DFT results

## HfTi₃O₈ (space group Cm), (100) in-plane biaxial strain of -0.5%
PW91 results
remark: doubtful
hole eff. mass (directional harmonic avg.): 4.000 m_0

## Li₂YInO₄ (space group I-4m2)
DFT-r2SCAN results
hole eff. mass (directional harmonic avg.): 0.846 m_0

## NaP₂SbSe₆ (space group C2)
r2SCAN+D3(BJ) results
hole eff. mass (directional harmonic avg.): 1.050 m_0

## MgZnCl4 (space group P-4m2), -1% uniaxial strain along [110]
DFT (LDA) results
remark: doubtful
hole eff. mass (directional harmonic avg.): 1.601 m_0

## lead(II) selenite, free-standing 2D crystal, under an in-plane biaxial strain of +3%
DFT-PBEsol results
hole eff. mass (directional harmonic avg.): 2.601 m_0
E_strain: 5.446 meV/atom
avg. in-plane σ2D (tension > 0): 0.713 N/m

## Ba₂CaAs₂ (space group Cmc2₁), (001) in-plane biaxial strain of +1.2%
PBE+D3 results
hole eff. mass (directional harmonic avg.): 0.480 m_0

## InGa2N3 (space group Cm), +1% biaxial strain in the (100) plane
DFT-PBE results
hole eff. mass (directional harmonic avg.): 0.161 m_0
E_strain: 2.639 meV/atom
mean in-plane stress (negative in compression): 3.263 GPa

## Mg3SSe2 (space group I-4m2)
optB88-vdW results
remark: doubtful
hole eff. mass (directional harmonic avg.): 0.640 m_0

## Sc3In2N5 (space group I4/mmm), +1.5% uniaxial strain along [001]
DFT-r2SCAN results
hole eff. mass (directional harmonic avg.): 0.529 m_0

## B₂NP (space group P-6m2)
DFT (LDA) results
hole eff. mass (directional harmonic avg.): 0.106 m_0

## In₄S₃Se₃ (space group P2/m)
r2SCAN+D3(BJ) results
remark: doubtful
hole eff. mass (directional harmonic avg.): 0.747 m_0

## SbAlO₃ (space group P4mm), at p = 0.5 GPa
DFT (LDA) results
hole eff. mass (directional harmonic avg.): 0.412 m_0

## RbLiTaNbO₆ (space group R3m)
DFT-PBEsol results
hole eff. mass (directional harmonic avg.): 1.564 m_0

## ScPb₂NbO₆ (space group Amm2)
DFT-PBE results
hole eff. mass (directional harmonic avg.): 0.640 m_0

## Ga2Al2GeO8 (space group C2/m)
DFT-PBEsol results
hole eff. mass (directional harmonic avg.): 2.806 m_0

## Sn₄SSeTe₂ (space group Pm)
r2SCAN+rVV10 results
hole eff. mass (directional harmonic avg.): 0.181 m_0

## Zn₃S₂Se (space group P3m1), (11-20) in-plane biaxial strain of +1.2%
DFT-PBE results
hole eff. mass (directional harmonic avg.): 0.328 m_0
E_strain: 2.147 meV/atom
mean in-plane stress (negative in compression): 1.476 GPa

## CuAlO2 (space group Pna21)
WC results
remark: doubtful
hole eff. mass (directional harmonic avg.): 5.958 m_0
experiment: CuAlO2 (delafossite 3R, R-3m): hole mass 0.9 m_e (single crystal, in the basal plane, 300 K, ARPES)

## Y₂TaNbO₈ (space group C2), (100) in-plane biaxial strain of -1.5%
DFT-PBEsol results
remark: doubtful
hole eff. mass (directional harmonic avg.): 1.944 m_0

## Sc₃Al₂InN₆ (space group P-1), ordered P-1 structure with 43% unlike-atom pairs
LAK results
hole eff. mass (directional harmonic avg.): 0.529 m_0

## Ge₅SiN₈ (space group R-3m)
rSCAN results
hole eff. mass (directional harmonic avg.): 0.774 m_0

## AuAlSSe (space group Cc)
DFT-PBE results
hole eff. mass (directional harmonic avg.): 0.446 m_0

## As₄Se₃S₃, free-standing 2D crystal, uniaxial strain of +1% parallel to the shortest primitive vector
GLLB-SC results
hole eff. mass (directional harmonic avg.): 0.559 m_0

## rutile GeO2 (space group P42/mnm)
PBEsol+U results
hole eff. mass (directional harmonic avg.): 1.264 m_0